When perovskite MgNi3C is calculated with r2SCAN, the average volume per atom is 10.8 Å3/atom.

We ran rev-vdW-DF2 on CuCrO2 [R-3m] and found that its spin magnetic moment of Cr is 2.30 Bohr magnetons. Measurements on CuCrO2 (R-3m) find an ordered moment of 2.8 μB (for Cr, give or take 0.2, the largest moment of an elliptical helix, at 5 K, by neutron diffraction, on a single crystal).

When CaWO4 [I41/a] is calculated with revPBE, the low-frequency dielectric constant is 12.4. When it is measured, the static permittivity is 10.7 (powder, microwave permittivity measurement).

We ran LAK on elpasolite cesium silver bismuth chloride and found that its a-axis length is 10.908 Å. When Cs2AgBiCl6 (Fm-3m) is measured, a = 10.777 Å (double perovskite).

We ran HSEsol on ferberite (iron tungstate) [#13] and found that its calculated band gap is 2.11 eV.

We ran revTPSS on zincblende gallium nitride and found that its average volume per atom is 11.6 Å3/atom. As measured, GaN (P63mc) has a volume of 11.52 Å³/atom (diffraction).

We ran LAK on LuCd4O(BO3)3 [#8] (at the r2SCAN geometry) and found that its calculated band gap is 2.84 eV.

When zirconium triselenide (ZrSe3) [#11] is calculated with RPBE, the calculated band gap is 0.70 eV. In the lab, ZrSe3 (P21/m) shows an optical gap of 1.25 eV (ZrSe3 type).

We ran HSE06+D3 on Fe3Al2Si4 [Cmcm] and found that its calculated band gap is 0.00 eV.

We ran HSE06 on γ-silver iodide (lattice parameters and atomic positions from r2SCAN+rVV10) (remark: on the structure from r²SCAN+rVV10, of the electrons alone, at long wavelengths) and found that its refraction index is 2.10 and its n_max − n_min is 0.000. When it is measured, the refractive index is 2.22 (sphalerite, at 589 nm). When AgI (iodyrite, P63mc) is measured, the size of the birefringence is 0.01 (single crystal, at 589 nm).

We ran RPBE on CsLu7S11 [Cmce] and found that its average volume per atom is 26.7 Å3/atom. Measurements on it find a volume of 25.13 Å³/atom (293 K, diffraction).

When monoclinic gallium(III) sulfide [#9] is calculated with RPBE, the highest zone-center phonon frequency with LO-TO splitting is 403 cm^-1. Measurements on Ga2S3 (γ, F-43m) find a zone-centre LO phonon of 10.8 THz (298 K, infrared reflectivity).

We ran r2SCAN+D3 on matlockite-type strontium chlorofluoride and found that its calculated band gap is 6.49 eV.

When siderite (FeCO3) [R-3c] is calculated with r2SCAN+D4 (remark: in its own antiferromagnetic order), the magnetic moment is 0.00 μ_B/atom.

We ran BEEF-vdW on fluorite calcium fluoride and found that its elastic modulus C33 is 145 GPa, its elastic modulus C44 is 25.7 GPa and its elastic modulus C66 is 25.7 GPa. Experimentally, it has a C44 of 33.8 GPa (298 K, ultrasonic pulse superposition) and a C66 of 33.8 GPa (fluorite, single crystal).

We ran HSEsol on 2H-SnS2 [P-3m1] and found that its high-frequency relative permittivity is 6.00. Experimentally, SnS2 (P-3m1) has an electronic permittivity of 7.6 (in the basal plane, infrared reflectivity).

When potassium metasilicate (K2SiO3) [#14] is calculated with PBE+D3, the a-axis length is 6.270 Å, the b lattice parameter is 12.791 Å, the c-axis lattice parameter is 15.736 Å and the beta is 107.36 °.

When CsCl-type ScRu is calculated with PET-OMATPES (a learned potential that was trained on r2SCAN), at its own relaxed structure and not DFT's, the average volume per atom is 16.4 Å3/atom. Experiment gives ScRu (Pm-3m) a volume of 16.43 Å³/atom (diffraction).

We ran PBE+D3 on RbTiO(AsO4) [Pna21] and found that its low-frequency dielectric constant is 21.7.

We ran r2SCAN+D4 on AgBiP2Se6 [#148] and found that its a-axis length is 6.673 Å and its c-axis lattice parameter is 40.329 Å. In experiments on AgBiP2Se6 (R-3), a = 6.652, c = 39.615 Å (single crystal, 298 K, single-crystal X-ray diffraction).

When Tl2SnS3 [C2/m] (on the r2SCAN+rVV10 structure) is calculated with HISS, the calculated band gap is 1.58 eV. As measured, it has a band gap of 1.44 eV (monoclinic).

When potassium triniobate (KNb3O8) [#63] is calculated with vdW-DF3-opt2, the a-axis length is 3.806 Å, the b lattice parameter is 21.223 Å and the c-axis lattice parameter is 8.941 Å. As measured, it has a = 3.799, b = 21.16, c = 8.903 Å (diffraction, on the paper's own axes).

When uranium nitride (UN) [#225] is calculated with PBEsol, the magnetic moment is 0.56 μ_B/atom.

We ran revPBE+D3 on AlB2-type vanadium diboride [#191] and found that its bulk modulus B is 310 GPa. As measured, VB2 (P6/mmm) has a bulk modulus of 262 GPa (high-pressure X-ray diffraction).

We ran vdW-DF-cx on lanthanum oxybromide (LaOBr) [#129] and found that its average volume per atom is 20.8 Å3/atom. Measurements on LaOBr (P4/nmm) find a volume of 21.07 Å³/atom (diffraction).

When Cs2HgSe2 [Pbam] is calculated with vdW-DF2, the average volume per atom is 44.8 Å3/atom. Measurements on it find a volume of 39.83 Å³/atom (100 K, diffraction).

We ran PBE0 on AgBiP2S6 [#2] (lattice parameters and atomic positions from r2SCAN+rVV10) (remark: it relaxed far from the starting structure) and found that its calculated minimum direct band gap is 2.80 eV. As measured, it has a band gap of 1.7 eV (powder, 295 K, diffuse reflectance).

When alane (AlH3) [#167] is calculated with vdW-DF-cx, the calculated band gap is 2.56 eV. Measurements on it find an optical gap of 3.72 eV (powder, UV-vis diffuse reflectance absorption edge).

We ran r2SCAN+D4 on scandium silicide (Sc5Si3) [#193] and found that its a-axis length is 7.867 Å and its c-axis lattice parameter is 5.808 Å. Measurements on Sc5Si3 (P63/mcm) find a = 7.861, c = 5.812 Å (Mn5Si3 type).

We ran r2SCAN+D3 on titanium germanide (Ti5Ge3) [#193] and found that its E_f is -0.78 eV/atom. Experimentally, it has a formation enthalpy of -558.4 kJ/mol (powder, 298 K, Knudsen effusion mass spectrometry).

When osmium ditelluride (OsTe2) [#205] is calculated with HSE06, the calculated band gap is 0.59 eV.

When NaCl-type calcium selenide is calculated with HSE06, the elastic modulus C33 is 111 GPa, the elastic modulus C44 is 28.9 GPa and the elastic modulus C66 is 28.9 GPa.